DFT results

Calculations on Au5GeMg6 (Cmmm, No. 65) with r²SCAN yield a (ρλ)_max (worst transport axis) of 13.9 ×10⁻¹⁶ Ω m².
With r²SCAN, we obtain for Mg3Pt4Si2 (C2/m, No. 12) an interband ε_2 at 0.5 eV of 60, an interband ε_2 at 0.75 eV of 64, an interband ε_2 at 1 eV of 41, an interband ε_2 at 1.25 eV of 31, an interband ε_2 at 1.5 eV of 23 and an interband ε_2 at 2 eV of 18.
Calculations on AlSCl (C2/m) with r²SCAN yield a r2SCAN band gap before spin-orbit correction of 4.33 eV.
With r²SCAN, we obtain for LaScAl (P4/nmm) a site-resolved magnetic moment (La) of 0.08 μB and a site-resolved magnetic moment (Sc) of 0.41 μB.
Calculations on V2O3F (Imma) with r2SCAN+U yield a valence band edge splitting ΔE_v between spin channels of 1.92 eV and an energy separation between the spin-up and spin-down conduction band minima of 1.23 eV.
Calculations on Ca3Mg7Ir4 (C2/m) with r²SCAN yield an unscreened free-carrier plasma energy ħω_p of 2.90 eV, a lowest bare plasma energy over all polarisations of 2.68 eV, an energy of the lowest plasmon mode of 9.67 eV, a negative of the ratio of the real to the imaginary part of the permittivity at 633 nm of 0.24, an α_s (opaque sample) of 39 % and a visible light transmission (VLT) through a 10 nm film of 25 %.
With r2SCAN+rVV10, we obtain for Cs2CuMnS4 (Fddd, No. 70) a hole effective mass along the a axis of 0.35 m_e and an effective hole mass along the crystallographic c axis of 4.0 m_e.
Calculations on La2Pt3RuSi4 (P-4m2, No. 115) with r²SCAN yield an elastic constant C11 of 270 GPa, an elastic constant C12 of 101 GPa, an elastic constant C13 of 110 GPa, an elastic constant C33 of 232 GPa, an elastic constant C44 of 90.2 GPa and an elastic constant C66 of 81.0 GPa.
With r²SCAN, we obtain for CsO5SeV (P21, No. 4) an electron band mass of 21.00 m_e.
With r²SCAN, we obtain for Fe4Hf3Sc (R-3m, No. 166) an interband ε_2 at 3 eV of 23 and an interband ε_2 at 5 eV of 11.
With r²SCAN, we obtain for Ag2EuSi2 (I4/mmm, No. 139) a density of states at the Fermi level of 0.44 per eV per atom.
With r²SCAN, we obtain for Nb6V2W (P-1, No. 2) a size of the spin moment per vanadium atom with spin-orbit interaction included of 1.35 μB.
Calculations on NASICON-type CdO24P6Zr4 with HSE yield a theoretical E_g (direct) of 5.88 eV and a theoretical band gap including spin-orbit coupling of 5.88 eV.
With r²SCAN, we obtain for Ca2InZn3 (Fmmm, No. 69) a (ρλ)_max (worst transport axis) of 17.6 ×10⁻¹⁶ Ω m².
Calculations on Br4GaIn2Tl (P2/m, No. 10) with r2SCAN+rVV10 yield a formation enthalpy of -0.7 eV/atom.
With r²SCAN, we obtain for K2O8P2RbTb (P-3m1, No. 164) (remark: 4f levels left out) an energy above the hull (EAH) of 7 meV/atom and a density of 3.95 g/cc.
With r2SCAN+rVV10 shifted to the HSE06 gap, we obtain for K2NpPbS4 (P2/m, No. 10) a long-wavelength refractive index of 2.37, an optical dielectric constant of 5.59, a n(589 nm) of 2.61, a static electronic birefringence of 0.266, a birefringence value (Δn) at λ = 589 nm of 0.441 and a photon energy at which the direct absorption coefficient reaches 1 μm⁻¹ of 1.99 eV.
With r²SCAN, we obtain for YTaO4 (P21/c) a slope of E_g versus pressure of 15.0 meV/GPa, a theoretical volume deformation potential of the band gap a_V of -2.82 eV, a theoretical hydrostatic deformation potential of the lowest direct gap (dE/d ln V) of -2.82 eV and a modulus of hydrostatic compression of 188 GPa.
Calculations on tricopper silicide (Cu3Si) (Fm-3m, No. 225) with r²SCAN yield a perceptual lightness L* of 74, a CIELAB red-green coordinate a* of -5, a CIELAB b* of -8 and a metric chroma C*_ab of 10.
With r²SCAN, we obtain for MnRuY (Imma, No. 74) a (ρλ)_max (worst transport axis) of 22.2 ×10⁻¹⁶ Ω m².
In experiments on Ca2SnO4 (Pbam), the volume is 13.02 Å³/atom (diffraction). With r²SCAN, we obtain for Ca2SnO4 (Cmce) a volume of 14 Å^3/atom.
Calculations on BiCl6In2K (R3, No. 146) with r2SCAN+rVV10 shifted to the HSE06 gap yield a long-wavelength refractive index of 1.99, an optical dielectric constant of 3.97, a n(589 nm) of 2.07, a static electronic birefringence of 0.013, a birefringence value (Δn) at λ = 589 nm of 0.011 and a reciprocal dispersive power of 17.
With r2SCAN shifted to the HSE06 gap, we obtain for La4N5Pr (Immm, No. 71) a long-wavelength refractive index of 3.27, an optical dielectric constant of 10.7, a n(589 nm) of 2.65, a static electronic birefringence of 0.015, a birefringence value (Δn) at λ = 589 nm of 0.005 and a photon energy at which the direct absorption coefficient reaches 1 μm⁻¹ of 0.87 eV.
With r²SCAN, we obtain for AlCuNb (I4mm, No. 107) an optical dielectric constant (real part, 633 nm) of 1.1 and an imaginary dielectric function ε_2(633 nm) of 20.